Computed values

LiIrBiAsO6 (space group R3) was studied in HSE06, where its elastic modulus C44 equals 33.19 GPa, its highest Γ-point phonon frequency of the simulation cell equals 690.5 cm-1, its Hill-averaged Poisson ratio equals 0.292, its isotropic aggregate VP equals 4.636 km/s, its aggregate shear-wave velocity VS equals 2.513 km/s and its Debye temperature from elastic wave velocities equals 362.1 K.
Within optPBE-vdW, ordered Ga₀.₂₅Al₀.₇₅P₀.₇₅Sb₀.₂₅ (space group R3m, no. 160) is found to have a hole effective mass (harmonic mean over directions) of 0.250 m0.
ordered Cd₀.₂₅Hg₀.₂₅Zn₀.₅Te (space group Cm, no. 8) was studied in r2SCAN, where its hole effective mass (harmonic mean over directions) equals 0.165 m0, its highest Γ-point phonon frequency of the simulation cell equals 175.3 cm-1 and its mixing energy relative to HgZnTe₂ and CdZnTe₂ in the Cm structure equals 0.639 meV atom⁻¹.
CaGeZn (space group P6₃/mmc, no. 194) was studied in PET-MAD-S 1.6 (machine-learned potential) (remark: without LO-TO splitting), where its highest phonon wavenumber at q = 0 (without LO–TO splitting) equals 237 cm-1.
Within PET-MAD-S 1.6 (machine-learned potential), ordered In₀.₈Al₀.₂As₀.₂Sb₀.₈ (space group R3m, no. 160) is found to have an atomic volume of 32 Å3/atom.
Ba₂Bi₃PZn₄ (space group C222, no. 21) (+1.5% (001) biaxial strain) was studied in SOGGA (remark: doubtful), where its density of states within about 0.2 eV of the Fermi energy equals 0.235 states/eV per atom and its strain energy equals 3.651 meV atom⁻¹.
Within PET-MAD-S 1.6 (machine-learned potential), MgZrIrTl (space group F-43m) is found to have a polycrystalline shear modulus in the Voigt-Reuss-Hill approximation of 32.18 GPa, a modulus of elasticity (Hill average) of 88.41 GPa, an elastic modulus C11 of 134.9 GPa, an elastic modulus C12 of 107.6 GPa, an elastic modulus C44 of 56.46 GPa and a Hill-averaged Poisson ratio of 0.374.
ordered ZnS₀.₅Se₀.₂₅Te₀.₂₅ (space group Pm, no. 6) (+1.6% [100] uniaxial strain, lateral dimensions fixed) was studied in WC, where its theoretical minimum direct energy gap equals 0.721 eV.
LaRhTe (space group F4̄3m, no. 216) was studied in PBEsol, where its conduction-band effective mass equals 0.31 m0.
HfLa₂MgO₆ (space group R3̄, no. 148) (using the MgLa₂GeO₆ cell parameters) was studied in r2SCAN (remark: without LO-TO splitting), where its highest phonon wavenumber at q = 0 (without LO–TO splitting) equals 828 cm-1.
AsF₆NiRb (space group P3, no. 143) (using the RbNiSbF₆ cell parameters) was studied in PBEsol0, where its maximum local spin moment equals 1.759 Bohr magnetons.
Within HSE06, MoRu3Ge2 (space group P4/mmm) is found to have an elastic modulus C33 of 430.4 GPa, an elastic modulus C44 of 70.42 GPa, a Hill-averaged Poisson ratio of 0.337, an isotropic aggregate VP of 6.135 km/s, an aggregate shear-wave velocity VS of 3.041 km/s and a Debye temperature from elastic wave velocities of 425.1 K.
Within PBEsol, CuAlBr4 (space group I-4) is found to have a conduction-band effective mass of 0.33 m0.
Within PET-MAD-S 1.6 (machine-learned potential), MgHg7SSe7 (space group P3m1) is found to have an elastic modulus C44 of 13.07 GPa, a Hill-averaged Poisson ratio of 0.358, an isotropic aggregate VP of 3.050 km/s, an aggregate shear-wave velocity VS of 1.432 km/s and a Debye temperature from elastic wave velocities of 156.4 K.
Within r2SCAN, FeMn₂MoO₆ (space group R3, no. 146) (remark: doubtful) is found to have a ΔHf of -1.9 eV per atom.
Within rVV10, selenium oxydifluoride (SeOF₂) (space group P1, no. 1) (pressure: 1 GPa) is found to have a frequency of the lowest Γ-point optical mode (negative values denote imaginary frequencies) of 117.9 cm-1.
Within LDA, ordered In₀.₂₅Al₀.₇₅P₀.₂₅Sb₀.₇₅ (space group R3m, no. 160) is found to have a theoretical Eg of 0.5 eV.
Within PBEsol+DMFT, Ag₂Au₂Nb (space group Cm, no. 8) is found to have a largest persistent d-electron local moment in the paramagnet of 0.578 Bohr magnetons, a largest instantaneous d-shell magnetic moment of 1.900 Bohr magnetons and a quasiparticle mass enhancement factor m*/mb of 1.314.
LaPd4Al3 (space group R-3m) was studied in LDA, where its atomic volume equals 17 Å3/atom.
Within optB88-vdW, delafossite CoO₂Pd (+0.8% (101̄0) biaxial strain) is found to have a theoretical Eg of 0.0 eV. As measured, unstrained CoO2Pd (R-3m) has a band gap of 0 eV (a metal, no gap).
Within HSE06, Bi₂NiPt (space group P3̄m1, no. 164) is found to have a Debye temperature from elastic wave velocities of 197.8 K.
Within r2SCAN+SOC, TaZrCrRu (space group P4mm) is found to have a density of states within about 0.2 eV of the Fermi energy of 0.545 states/eV per atom, a maximum local spin moment of 1.330 Bohr magnetons and a maximum absolute site-resolved orbital moment m_orb of 0.021 Bohr magnetons.
AuC₂Ti₄Zn (space group P6̄m2, no. 187) was studied in LDA (VWN) (remark: doubtful: the average over energy may be far from the value at the Fermi level itself, and can even change the other way), where its density of states within about 0.2 eV of the Fermi energy equals 0.746 states/eV per atom.
Within PET-OMat-S (machine-learned potential), CrNiSe₂ (space group P3̄1m, no. 162) (remark: not the ground state) is found to have an atomic volume of 17 Å3/atom.